{"formula": "AlBe4LiN4", "sg": "P2/m, monoclinic", "xc": "HSE06", "calculated least direct gap [eV]": 6.07}
{"formula": "Ra2Sc2O5", "sg": "Pbam", "xc": "r2SCAN", "calculated least direct gap [eV]": 3.15}
{"formula": "Al2TeSe", "sg": "P-3m1, trigonal", "xc": "HSE06+D3", "calculated least direct gap [eV]": 2.05, "density [g/cm³]": 4.04, "energy above competing phases [meV/atom]": 66}
{"formula": "Sr4PtO6", "sg": "R-3c", "xc": "r2SCAN", "calculated least direct gap [eV]": 2.66}
{"formula": "half-Heusler ZnNaAs", "xc": "HSE06", "calculated least direct gap [eV]": 0.77}
{"formula": "PdPbO2", "sg": "Imma, orthorhombic", "xc": "HSE06", "calculated least direct gap [eV]": 1.38}
{"formula": "CsTeF5", "sg": "Pnma, orthorhombic", "xc": "r2SCAN", "calculated least direct gap [eV]": 5.76}
{"formula": "Cd4SiS6", "sg": "Cc", "xc": "HSE06", "calculated least direct gap [eV]": 2.58, "experiment": "band gap = 2.75 eV (monoclinic)"}
{"formula": "NaK2Sb", "sg": "P6_3/mmc, hexagonal", "xc": "HSE06", "calculated least direct gap [eV]": 0.95}
{"formula": "ThBrF3", "sg": "Pnma, orthorhombic", "xc": "HSE06", "calculated least direct gap [eV]": 5.09}
{"formula": "AlO(OH)", "sg": "Pmn21", "xc": "HSE06", "calculated least direct gap [eV]": 7.87}
{"formula": "YPS4", "sg": "P-1, triclinic", "xc": "HSE06", "calculated least direct gap [eV]": 3.15}
{"formula": "BaMg2Bi2", "sg": "P-3m1", "xc": "HSE06", "calculated least direct gap [eV]": 1.12}
{"formula": "HP-Bi2O3", "xc": "HSE06", "calculated least direct gap [eV]": 2.63, "experiment": "Bi2O3 (β, tetragonal, P-421c): band gap = 2.58 eV"}
{"formula": "Na3TaTe4", "sg": "P-43m", "xc": "HSE06", "calculated least direct gap [eV]": 2.86}
{"formula": "In2TeO6", "sg": "P321, trigonal", "xc": "HSE06+D3", "calculated least direct gap [eV]": 3.35, "density [g/cm³]": 6.93, "energy above competing phases [meV/atom]": -100}
{"formula": "IrLi3F6", "sg": "R3, rhombohedral", "xc": "HSE06", "calculated least direct gap [eV]": 4.88}
{"formula": "AlSrLi3S4", "sg": "P2_1/m, monoclinic", "xc": "HSE06", "calculated least direct gap [eV]": 4.35}
{"formula": "Cu3PS4", "sg": "P6_3mc, hexagonal", "xc": "HSE06", "calculated least direct gap [eV]": 1.76}
{"formula": "Ge2SeS", "sg": "P2_1/m, monoclinic", "xc": "HSE06", "calculated least direct gap [eV]": 1.64, "experiment": "Ge2SeS (alloy, Pnma): smallest direct gap = 1.38 eV (polarised absorption and photoreflectance)"}
{"formula": "SnRbTeCl", "sg": "Pmm2, orthorhombic", "xc": "HSE06", "calculated least direct gap [eV]": 1.02, "density [g/cm³]": 4.29, "energy above competing phases [meV/atom]": 45}
{"formula": "W3Se2Br2", "sg": "P-1, triclinic", "xc": "HSE06", "calculated least direct gap [eV]": 2.27}
{"formula": "NpOCl", "sg": "P4/nmm", "xc": "r2SCAN", "calculated least direct gap [eV]": 1.57}
{"formula": "YBi4O4Cl7", "sg": "P-1", "xc": "HSE06+D3", "calculated least direct gap [eV]": 4.36, "density [g/cm³]": 6.17, "energy above competing phases [meV/atom]": 27}